Within PET-MAD-S 1.6 (machine-learned potential), Nb₃V₃Mo₆Si₄ in P1 is found to have a mean atomic volume of 15 Å3/atom.
Within PET-OMAD-S+D3(BJ) (machine-learned potential), Mg₃SeS₂ in Pm is found to have a mean atomic volume of 23 Å3/atom.
Within EAM (force field), TaCo₄Al₃ in I4/mmm is found to have a mean atomic volume of 14 Å3/atom.
Ca₄Pt₂Pd in R3̄m was studied in MS1, where its mean atomic volume equals 25 Å3/atom.
Within GFN1-xTB (tight binding), AlGa₃PAs₂Sb in P1 is found to have a mean atomic volume of 24 Å3/atom.
Within DFT-HSE06, Pb5SnSe6 in P2/m is found to have a mean atomic volume of 29 Å3/atom.
Within DFT-r2SCAN, MnPdNi4 in P4mm is found to have a mean atomic volume of 12 Å3/atom.
YCuIn in P6̄2m was studied in PET-MAD-S 1.6 (machine-learned potential), where its mean atomic volume equals 21 Å3/atom.
Within PET-OMat-S (machine-learned potential), Rb₄TeSSe₄ in Cm is found to have a mean atomic volume of 36 Å3/atom.
Within DFT-r2SCAN, AlIn₇ in P6̄m2 is found to have a mean atomic volume of 25 Å3/atom.
Ni8CuAu in C2/m was studied in DFT-PBEsol (remark: doubtful: it relaxed to a cell whose proportions differ from the given one's by over 8%), where its mean atomic volume equals 11 Å3/atom.
Au5Sn in R32 was studied in DFT-HSE06, where its mean atomic volume equals 18 Å3/atom. In the lab, Au5Sn (R32) shows a volume of 17.88 Å³/atom (diffraction).
Within DFT-PBEsol, YZnFeO₆ in P312 is found to have a mean atomic volume of 11 Å3/atom.
Within DFT-HSE06, MgBiS2Br in C2/m is found to have a mean atomic volume of 24 Å3/atom.
Al₂Te₅ in P1̄ was studied in rVV10 (remark: doubtful: it relaxed to a cell whose proportions differ from the given one's by over 8%), where its mean atomic volume equals 33 Å3/atom.
Within DFT-PBEsol, TiCrC in R3m is found to have a mean atomic volume of 11 Å3/atom.